Calculated properties

2H-aluminum phosphide; QSGW with the vertex; fundamental gap from vertex-corrected quasiparticle self-consistent GW: 3.02 eV; E$_{g}$^dir (QSGW + vertex): 3.55 eV; vs measured: AlP (F-43m): band gap = 2.45 eV (300 K, indirect), smallest direct gap = 3.62 eV
Ag2GeS3 [Cmc21]; QSGW with the vertex; fundamental gap from vertex-corrected quasiparticle self-consistent GW: 1.98 eV; E$_{g}$^dir (QSGW + vertex): 2.11 eV; vs measured: optical gap = 2.04 eV (extrapolated as for an indirect gap, at an unstated temperature, by diffuse reflectance, on a polycrystalline sample), smallest direct gap = 2.13 eV (powder, UV-vis diffuse reflectance)
rhombohedral potassium tetrafluoroborate [R3m]; QSGW with the vertex; fundamental gap from vertex-corrected quasiparticle self-consistent GW: 14.74 eV; E$_{g}$^dir (QSGW + vertex): 14.92 eV
tetragonal ordered Sr$_{0.5}$Ca$_{1.5}$Si [I$\bar{4}$2d]; QSGW with the vertex; fundamental gap from vertex-corrected quasiparticle self-consistent GW: 1.27 eV; E$_{g}$^dir (QSGW + vertex): 1.27 eV